Simulation summary

Ba3Sn2As4 in P2_1/c, uniaxial strain ∥ [001]: +1.2% / DFT (LDA) / m_e*: 0.55 mₑ
In3P2As in P3m1 / rSCAN / m_e*: 0.05 mₑ
Y3In5N8 in Cmm2, +1.2% biaxial strain in the (001) plane / rVV10 / m_e*: 0.17 mₑ
ordered In0.25Ga0.75S in P3m1, (0001) plane strained biaxially by +2% / r2SCAN+rVV10 / m_e*: 0.19 mₑ
ordered PbZr0.5Hf0.5O3 in Fm-3m, in the Pb2ZrTiO6 lattice / DFT-PBE / m_e*: 0.27 mₑ
Zn2STe in P-4m2, -2.25% biaxial strain in the (110) plane, other dimensions held / DFT-PBE / m_e*: 0.13 mₑ
ordered Ga0.75Al0.25Te0.125Se0.875 in P3m1, (10-10) plane strained biaxially by +1% / PBEsol+D3(BJ) (remark: doubtful) / m_e*: 0.45 mₑ
ordered In0.25Al0.75P0.25As0.75 in Pm, uniaxial strain ∥ [001]: -2.4% / DFT-PBEsol / m_e*: 0.27 mₑ
LaLuAl2O6 in I-42m, under 1.5 GPa / PBE+D3(BJ) / m_e*: 0.73 mₑ
Ba2Sb2O5 in P2_1/c, (001) plane strained biaxially by +1% / PBEsol+D3(BJ) / m_e*: 0.52 mₑ
cubic perovskite PbSnO3 / DFT-PBEsol / m_e*: 0.25 mₑ
ordered AlP0.5As0.25Sb0.25 in Cm, uniaxial strain ∥ [010]: +1.5% / DFT-PBE / m_e*: 0.35 mₑ
AlSiGeTaO8 in I-4m2, (001) plane strained biaxially by +1% / DFT (LDA) / m_e*: 0.95 mₑ
anhydrite (CaSO4) in Cmcm / r2SCAN+rVV10 / m_e*: 0.52 mₑ
Ba2LaNbO6 in C2/m / DFT-PBEsol / m_e*: 0.77 mₑ
Li2SeO3 in Cc / WC / m_e*: 1.11 mₑ
ordered W0.5Mo0.5Se2 in P-6m2, under biaxial strain of +2% in the (0001) plane, other dimensions fixed / GFN1-xTB (tight binding) (remark: doubtful: it relaxed to a cell whose proportions differ from the given one's by over 8%) / m_e*: 0.94 mₑ
ordered PbSe0.2Te0.8 in R-3m, uniaxial strain ∥ [11-20]: -3% / DFT-PBEsol (remark: doubtful: the gap is so narrow that the bands may be inverted) / m_e*: 0.12 mₑ
Pb3SeO6 in Cmcm, under 3 GPa / r2SCAN+rVV10 / m_e*: 0.49 mₑ
LiSbSe2 in R-3m / DFT-PBE / m_e*: 0.18 mₑ
ZnTeO4 in F-43m / DFT-PBE / m_e*: 0.23 mₑ
BaO in P4/nmm / vdW-DF-cx / m_e*: 0.67 mₑ [experimental value: BaO (phase not stated): electron mass = 0.59 m_e (600 K, Hall mobility)]
Hf2SSe3 in P3m1, +1.2% uniaxial strain along [11-20] / PBE+D3(BJ) (remark: doubtful) / m_e*: 0.44 mₑ
hexagonal ZnS / mBJ / m_e*: 0.27 mₑ [experimental value: electron mass = 0.28 m_e (experimental value quoted from Madelung's 1992 compilation)]